Within BEEF-vdW, orthorhombic ordered In0.25Ga0.75N in No. 25 (remark: without LO-TO splitting) is found to have an ω_max(Γ) of 643 1/cm.

monoclinic Cu1 Ni1 O2 in No. 12 (+1% biaxial strain parallel to (001)) was studied in PBEsol, where its volume per atom equals 9.4 Å3/atom.

V4MoAl in P4/mmm (at 6 GPa) was studied in HSE06, where its theoretical bandgap equals 0.00 eV.

La2Y3Ta2O12 in C2/m was studied in LDA (remark: doubtful: a missing or small moment may come from starting with too little spin, or none), where its average DOS within approximately ±0.4 eV of the Fermi level equals 0.098 states/eV per atom.

Within r²SCAN, monoclinic Ba1 S2 Se4 Sr5 in No. 12 is found to have a mean nearest-neighbour (NN) distance of barium for a coordination number of 6 of 3.208 Å and a mean nearest-neighbour (NN) distance of strontium for a coordination number of 6 of 3.117 Å.

Within PET-OMat-S (machine-learned potential), tetragonal ordered Mg0.5Zn0.5GeP2 in No. 82 is found to have a B_0 of 68 GPa.

tetragonal ordered TaSi1.5Ge0.5C2 in No. 119 (-1.5% biaxial strain parallel to (110)) was studied in r²SCAN, where its out-of-plane strain ε_⊥ for the (110) orientation equals 1.640 %.

monoclinic Br1 Cl1 H2 Na4 O2 in No. 6 (under uniaxial strain of -2% in the [010] direction) was studied in r²SCAN, where its volume per atom equals 15.7 Å3/atom.

Within SevenNet-0 (machine-learned potential), monoclinic calcium pyroniobate in No. 12 is found to have an E_f of -2.90 eV/atom. Experiment gives Ca2Nb2O7 (P21) a formation enthalpy of -3346 kJ/mol, or -3.153 eV/atom (298.15 K).

monoclinic Fe2 Nb9 Ru1 in No. 12 (-1% biaxial strain parallel to (001)) was studied in r²SCAN (remark: without LO-TO splitting), where its ω_max(Γ) equals 275 1/cm.

Within r²SCAN, orthorhombic ordered Zn0.5Cd0.5Cl2 in No. 17 (remark: doubtful) is found to have a m_h* (harmonic average over directions) of 1.271 mₑ.

cubic Cu1 Mg3 O4 in No. 221 was studied in mBEEF, where its volume per atom equals 9.2 Å3/atom.

rhombohedral Bi2 O6 Pb1 Ti1 in No. 146 was studied in r²SCAN, where its electron effective mass equals 0.93 mₑ.

cubic Ca3 Cl3 Sb1 in No. 221 was studied in MACE-MPA-0 (machine-learned potential), where its isotropic shear modulus μ (Hill approximation) equals 22.25 GPa, its E_Hill equals 54.61 GPa, its elastic stiffness c11 equals 79.19 GPa, its elastic stiffness c12 equals 10.46 GPa, its elastic stiffness c44 equals 16.51 GPa and its Γ-point frequency of the computational cell's topmost phonon branch equals 247.1 1/cm.

orthorhombic As1 P1 Rh3 in No. 24 (+0.8% biaxial strain parallel to (100)) was studied in HISS, where its volume per atom equals 14.2 Å3/atom.

trigonal ordered Cd0.125Zn0.875S0.625Se0.375 in No. 156 was studied in N12, where its volume per atom equals 21.1 Å3/atom.

Within HSE06, tetragonal Al1 Li1 O4 Zn2 in No. 121 is found to have a theoretical direct band gap of 4.333 eV.

Within LAK, tetragonal Ag3 Pt1 Zn4 in No. 123 is found to have an average DOS within approximately ±0.2 eV of the Fermi level of 0.265 states/eV per atom.

Within r²SCAN, InGa2BAs4 in Cm (remark: doubtful: the gap is so narrow that the bands may be inverted) is found to have an electron effective mass of 0.05 mₑ.

Within PBEsol, orthorhombic ordered In0.4Ga0.6P0.8As0.2 in No. 44 (remark: doubtful) is found to have an average high-frequency dielectric constant of 11.72 and an orientationally averaged refractive index in the long-wavelength limit of 3.423.

trigonal Be1 H1 Mg1 Sb1 in No. 156 was studied in r²SCAN, where its average DOS within approximately ±0.2 eV of the Fermi level equals 0.107 states/eV per atom.

Within PET-MAD-S 1.6+D3(BJ) (machine-learned potential), cubic silicon(IV) fluoride in No. 217 (at 4 GPa) (remark: without LO-TO splitting) is found to have an ω_max(Γ) of 972 1/cm.

Within PBEsol, orthorhombic ordered SrS0.25Se0.75 in No. 65 (at the lattice parameters of Ba4SSe3) is found to have a total (electronic + ionic) dielectric constant of 19.5.

Within r²SCAN, tetragonal ordered Ba0.25Ca0.75Se in No. 123 (at 8 GPa) is found to have a volume per atom of 25.6 Å3/atom.

monoclinic Hg1 Na2 S1 Se3 Sn1 in No. 8 was studied in r²SCAN, where its Debye temperature from elastic constants equals 128.4 K.

CdMgO2 in P63/mmc was studied in PBEsol (remark: without LO-TO splitting), where its ω_max(Γ) equals 821 1/cm.

Within HSEsol, tetragonal Ca2 Cd1 Sr1 in No. 99 (remark: doubtful) is found to have an average v_F of 4.463 10⁵ m/s.

chalcopyrite lithium gallium diselenide was studied in PBEsol, where its m_h* (harmonic average over directions) equals 0.430 mₑ, its isotropic shear modulus μ (Hill approximation) equals 17.07 GPa, its E_Hill equals 44.63 GPa, its elastic stiffness c11 equals 54.12 GPa, its elastic stiffness c12 equals 25.58 GPa and its elastic stiffness c13 equals 34.09 GPa.

Within r²SCAN, AlB2-type titanium diboride in No. 191 is found to have a lowest zone-center optical phonon frequency (negative if imaginary) of 520.0 1/cm.

Within vdW-DF3-opt1, HfPt3S3Se5 in Pm (remark: doubtful: the gap is so narrow that the bands may be crossed or inverted) is found to have a theoretical bandgap of 0.02 eV.

Within PBEsol, Ba4Tl3InSb4 in Cm (remark: without LO-TO splitting) is found to have an ω_max(Γ) of 128 1/cm.

Within PET-OMAD-S (machine-learned potential), monoclinic S3 Sn1 Sr2 in No. 15 is found to have a volume per atom of 26.0 Å3/atom.